DFT results

Crystal, Symmetry, Case, lab value, Theory, Volume per atom [Å3/atom]
In2AlGaB2P6, P1, -, -, PET-OMat-S (machine-learned potential), 18.9
PdCuAsSe, P4/nmm, -, -, HISS, 22.0
Si4Ge3C, "P-43m, no. 215", -, -, OFR2, 17.9
ordered SrAuGe0.5Si0.5, "P4mm, no. 99", -, -, DFT-PBEsol, 23.9
Cs2Ag2TiS4, "C222, no. 21", -, "Cs2Ag2TiS4 (P42/mcm): volume = 27.35 Å³/atom (153 K, diffraction)", rVV10, 28.2
Ca3PdAg2, P4/mmm, -, -, DFT-r2SCAN, 23.8
PuCl3, P63/m, +3% biaxial strain in the (0001) plane, unstrained PuCl3 (P63/m): volume = 24.99 Å³/atom (diffraction), PET-OMat-S (machine-learned potential), 26.5
Sc4As3Te, "Cmmm, no. 65", -, -, DFT-r2SCAN, 21.7
TaNi6In, P-6m2, -, -, DFT-PBEsol, 12.1
LaCoAl4Ge2, "R-3m, no. 166", -, -, DFT-r2SCAN, 19.4
ordered Si0.25Ge0.75O2, "P1, no. 1", -, -, DFT-HSE06, 16.4
Li5NCl2, "R-3m, no. 166", -, -, DFT-r2SCAN, 13.4
ordered MgPbSe0.5Te1.5, "P-4m2, no. 115", -, -, DFT-r2SCAN, 38.5
BaPdIn2, Cmcm, -, -, optPBE-vdW, 29.1
Ba2Hg3Ga, Pmm2, -, -, DFT-HSE06, 31.5
calcium peroxide (CaO2), "Immm, no. 71", -, -, DFT-PBEsol, 12.6
ordered Ga0.25Al0.75As, "P-43m, no. 215", (001) in-plane biaxial strain of -3%, -, PET-OMat-S+D3(BJ) (machine-learned potential), 22.1
frohbergite (iron ditelluride), -, -, volume = 21.44 Å³/atom (diffraction), MS2, 20.7
TiHfAu, P4/nmm, -, -, SCAN, 18.2
ZnLuNO, "Pmma, no. 51", -, -, SevenNet-l3i5 (machine-learned potential), 13.7
GeSi5C6, "Pmm2, no. 25", -, -, DFT-HSE06, 10.5
C54 TiGe2, Fddd, -1.5% uniaxial strain along [001], unstrained TiGe2 (Fddd): volume = 15.97 Å³/atom (diffraction), DFT (LDA), 15.0
Ti2MoAl5, "Pmmm, no. 47", -, -, DFT (LDA), 14.9
Cd2Zn2SSe3, R3m, -, -, HISS+SOC, 24.7